DFT results

[DFT-PBEsol] Pb2SnSeTe2 (Imm2) (remark: without LO-TO splitting): highest phonon wavenumber at q = 0 (without LO–TO splitting) = 116 cm-1
[GFN1-xTB (tight binding)] ordered Sn0.2Si0.3Ge0.5C (C2): B0 = 176 GPa
[DFT-PBEsol] LaYSc2O6 (Cm), (010) slab, film 3.4 angstroms in thickness (remark: doubtful: it includes the strain energy of another functional's geometry): surface formation energy = 1.20 J/m2
[PET-OMAD-S (machine-learned potential)] SnPbSi2Ge4 (I-4): aggregate shear-wave velocity VS = 2.263 km/s, elastic-constant Debye temperature TD = 256.7 K
[PBE+D3(BJ)] MgIn2Se4 (R-3m), two-dimensional structure, 1-layer: CBM depth below vacuum = 4.46 eV
[MACE-MPA-0 (machine-learned potential)] 2H-LiNbS2 (P63/mmc): average volume per atom = 16.0 Å³/atom; vs experimental value: volume 15.49 Å³/atom (diffraction)
[DFT-PBEsol] Ta2Mo2CN3 (P3m1): unit-cell edge length a = 2.903 angstrom, c lattice constant = 11.42 angstrom
[DFT-PBEsol] MoSeTe (R3m), two-dimensional structure, 1-layer (remark: doubtful): CBM depth below vacuum = 4.18 eV
[DFT-PBEsol] BaCd2Sb2 (P-3m1), neutral Sb vacancy, 30-atom cell: density of states within about 0.4 eV of the Fermi energy = 0.137 states/eV per atom
[DFT-PBE] RuCuAl4 (I422), (100) surface, 6.0 Å film: density of states within about 0.2 eV of the Fermi energy = 0.665 states/eV per atom
[rev-vdW-DF2] NbSeTe (P63mc), two-dimensional structure, thickness of 2 layers: density of states within about 0.2 eV of the Fermi energy = 1.035 states/eV per atom
[optB88-vdW] Hf2N2O (C2/m), (100) slab, film 11.1 angstroms in thickness: CBM depth below vacuum = 3.00 eV